Simulation summary

We ran r2SCAN+U on double perovskite FeCa₂SbO₆ and found that its volume is 11.7 Å³ per atom.
When Gd3(BO3)2F3 (C2/c) is calculated with r²SCAN, the volume is 11.6 Å³ per atom.
When orthorhombic GaIrY (Pnma, No. 62) is calculated with r²SCAN, the volume is 18.9 Å³ per atom.
When Cu2HgGeTeSe3 (Cm) is calculated with r2SCAN+rVV10, the volume is 24.2 Å³ per atom.
When triclinic Ru₈CuSr₇F₄₈ (P1, No. 1) is calculated with r²SCAN, the volume is 13.3 Å³ per atom.
We ran r²SCAN on triclinic Sn₈NiZn₇Cu₁₆S₃₂ (P1, No. 1) and found that its volume is 19.8 Å³ per atom.
When Au2O(SeO3)2 (Pba2) is calculated with r2SCAN+D4, the volume is 14.5 Å³ per atom. As measured, it has a volume of 14.18 Å³/atom (diffraction).
We ran r2SCAN+rVV10 on C11b Ni₂Ta and found that its volume is 12.8 Å³ per atom. Measurements on it find a volume of 13.23 Å³/atom (diffraction).
When Zn32Ta15SbO72 (P3) is calculated with r²SCAN, the volume is 10.9 Å³ per atom.
When pyrochlore Y2Ti2O7 (Fd-3m) is calculated with r²SCAN, the volume is 11.7 Å³ per atom. Experimentally, Y2Ti2O7 (Fd-3m) has a volume of 11.70 Å³/atom (293 K, diffraction).
When NiAg40Au15 (P1) is calculated with r²SCAN, the volume is 17.3 Å³ per atom.
When Ba2Zn2(AsO4)2(TeO3) (P21/c) is calculated with r²SCAN, the volume is 15.7 Å³ per atom.
We ran r²SCAN on orthorhombic AlPtY (Pnma, No. 62) and found that its volume is 19.6 Å³ per atom.
When tetragonal MnMg₃O₄ (I4/mmm, No. 139) is calculated with r2SCAN+U, the volume is 9.8 Å³ per atom.
We ran r²SCAN on rhombohedral Zn₃RuCa₂ (R3̄m, No. 166) and found that its volume is 18.6 Å³ per atom.
We ran r²SCAN on rhombohedral Rh₃NiMg₄ (R3̄m, No. 166) and found that its volume is 14.5 Å³ per atom.
We ran PBEsol on hexagonal HfSc (P6̄m2, No. 187) and found that its volume is 22.2 Å³ per atom.
When PdGeSb (Pbca) is calculated with r2SCAN+rVV10, the volume is 20.1 Å³ per atom.
When triclinic CrMg₇Ag₂₄F₄₈ (P1̄, No. 2) is calculated with r²SCAN, the volume is 13.2 Å³ per atom.
We ran r²SCAN on orthorhombic Ti₅Ge₄ (Pnma, No. 62) and found that its volume is 16.0 Å³ per atom.
We ran r²SCAN on rhombohedral TaSc₁₅Bi₁₆O₄₈ (R3, No. 146) and found that its volume is 13.7 Å³ per atom.
We ran r2SCANh on triclinic In₇La₂₄SbO₄₈ (P1, No. 1) (NM calculation) and found that its volume is 16.4 Å³ per atom.
When MgPd2Au (Fm-3m) is calculated with r²SCAN, the volume is 16.0 Å³ per atom.
When Ca3PbSe4 (Pmmm) is calculated with HSE06, the volume is 27.2 Å³ per atom.